Calculated properties

Formula, Space group, System, Theory, Remark, Result, measured
Cu2Ni, "Fm-3m, #225", -, PBE, -, calculated density 7.486 g/cm^3; nearest-neighbor distance averaged over all atoms 2.374 Å; lattice constant a 5.483 Å; ⟨d⟩ from the Cu site to its 4 NNs 2.374 Å, -
orthorhombic MnLaO3, -, +1.6% biaxial strain in the (001) plane, r2SCAN, -, lattice constant a 5.627 Å; lattice parameter b 7.965 Å; c-axis lattice parameter 5.459 Å; calculated density 6.566 g/cm^3; nearest-neighbor distance averaged over all atoms 2.081 Å; d_min(La–first shell) 2.420 Å, "MnLaO3 (orthorhombic perovskite, Pnma): a = 5.542, b = 5.732 Å (on the paper's own axes); unstrained MnLaO3 (pseudocubic distorted perovskite, Pnma): density = 6.89 g/cm³ (calculated from crystal structure)"
K2Na3F5, I4/mmm, -, PBEsol, -, VRH shear modulus G 22.25 GPa; VRH Young's modulus 55.80 GPa; C11 64.93 GPa; C12 30.63 GPa; C13 16.82 GPa, -
WZrO5, "Pmm2, #25", at 20 GPa, PBE, -, electron effective mass m* 0.61 m_0, -
BiAsS3, -, sheet, TPSS, doubtful: it includes the strain energy of another functional's geometry, ΔEf -0.21 eV per atom, -
TaHf2AlO8, "I-4, #82", -, MACE-MPA-0 (machine-learned potential), -, volume per atom 10.7 A^3/atom, -
Tl2As2SnS6, "P-3, #147", +2.4% biaxial strain in the (0001) plane, r2SCAN, -, strain energy per atom 9.931 meV/atom; mean in-plane stress (negative in compression) 2.523 GPa, -
TiPdGe, P-62m, -1% biaxial strain in the (0001) plane, SevenNet-0 (machine-learned potential), -, strain energy per atom 1.019 meV/atom; mean in-plane stress (negative in compression) -1.059 GPa, -